δ′-NbN [P63/mmc], -1% biaxial strain in the (11-20) plane by PBE -> volume 10.6 Å³ per atom [experiment: unstrained NbN (P63/mmc): volume = 10.55 Å³/atom (diffraction)]
rock-salt KCl [Fm-3m] by PBEsol -> volume 30.5 Å³ per atom [experiment: volume = 31.15 Å³/atom (diffraction)]